hawleyite (CdS), (110) slab, 6.2 Å film by PBE0@PBE → CBM depth below vacuum 3.5 eV; vs expt.: CdS (P63mc): electron affinity = 4.8 eV (single crystal, photoemission)
MgZn3O4 [P3m1] by HSE06 → calculated min. direct gap 2.921 eV; vs expt.: MgZn3O4 (alloy, P63mc): band gap = 3.83 eV (film, optical absorption)
GaAlSb2 (11-20) [R3m], 13.2 Å film by PBE → γ_surf 0.5 J/m²
PdNi4 [R-3m] by MEAM (force field) → frequency of the lowest Γ-point optical mode (negative values denote imaginary frequencies) 76.47 1/cm
HfZrVN3 [P3m1], (11-20) surface, 9.5 Å film by PBE (remark: doubtful) → γ_surf 2.2 J/m²
SnGe2SeTe2 [P3m1] by PBE → C33 36.26 GPa, C44 24.53 GPa, Poisson's ratio ν_H in the Hill approximation 0.224, longitudinal wave velocity of the polycrystalline aggregate 3.260 km s⁻¹, S-wave velocity of the polycrystalline material 1.943 km s⁻¹, Debye temperature from elastic constants 210.6 K
Mg8TeS3Se4 [R-3m] by PBEsol → hole effective mass (harmonic mean over directions) 0.359 m_e, highest phonon frequency at q = 0 for the cell used in the calculation 371.7 1/cm, ΔH_mix relative to Mg2SSe (R-3m) and Mg2TeSe (R-3m) 30.09 meV/atom, isotropic shear modulus μ (Hill approximation) 44.87 GPa, aggregate Young's modulus Y (VRH) 109.8 GPa, C11 125.8 GPa
TiPdSi2 [Pmn21] by PBE → frequency of the lowest Γ-point optical mode (negative values denote imaginary frequencies) 81.63 1/cm
Mo2S3Se [P2_1/m] by LDA → hole effective mass (harmonic mean over directions) 0.867 m_e
YScAl2O6 [R32] by AM05 → hole effective mass (harmonic mean over directions) 0.913 m_e
MnZnPCl [R3m], two-dimensional structure, 3 layers by LDA (remark: not the ground state) → maximum local spin moment 4.147 μB
Mg3Zn2HgO6 [C2] by PBEsol → ρ 5.489 g cm⁻³, average nearest-neighbor distance 1.992 Å, cell length a 10.26 Å, unit-cell edge length b 4.700 Å, lattice parameter c 6.555 Å, conventional unit cell angle β 106.8 °
FeSb (11-20) [P6_3/mmc], 4.0 Å film by PBEsol → work function 4.4 eV
galena (PbS) [Fm-3m], (001) slab, 17.7 Å film by PBEsol → CBM depth below vacuum 3.5 eV; vs expt.: PbS (Fm-3m): electron affinity = 4.6 eV (300 K)
Ga2AlSb3 (100) [Imm2], 6.5 Å film by PBEsol+D3(BJ) → calculated band-gap energy 0.0 eV
MgZn2S2Se [P3m1] by GLLB-SC → electron effective mass m* 0.20 m_e
wurtzite InSb (11-20), 6.8 Å film by LDA → CBM depth below vacuum 4.5 eV; vs expt.: InSb (F-43m): electron affinity = 4.59 eV (300 K)
Na2CuInP2, (001) thin film, about 7 Å thick, with K for the outermost Na by PBE → work function 1.6 eV
NiCu5 [P4/mmm] by EAM (force field) → mean atomic volume 12 A^3/atom
In2AlP2As [P3m1], neutral Al_P defect (next to 1 Al and 3 In), 24-atom cell, from the pure elements by LDA (remark: doubtful: it includes the strain energy of another functional's geometry) → energy of formation 2.4 eV
O1-NiO2 [P-3m1] by r2SCAN+rVV10 → mean atomic volume 10 A^3/atom
Sn3Ge3Si4 [R3m], P substituting for Si (site 1 of 4), 8.33% P by PBEsol → cell length a 4.130 Å, lattice parameter c 50.53 Å, ⟨d⟩ from the doped site to its 4 NNs 2.510 Å, atomic volume change ΔΩ/Ω_0 -0.174 %
Ba2GeSi, (010) thin film, about 8 Å thick (on the ordered crystal's own axes), with As for the outermost Si by PBE → D(E) averaged from about 0.2 eV below to about 0.2 eV above E_F 0.896 states/eV per atom
CoPAs2Cl2 [C2], two-dimensional structure, 2 layers by rev-vdW-DF2 → net spin moment 0.2 μB/atom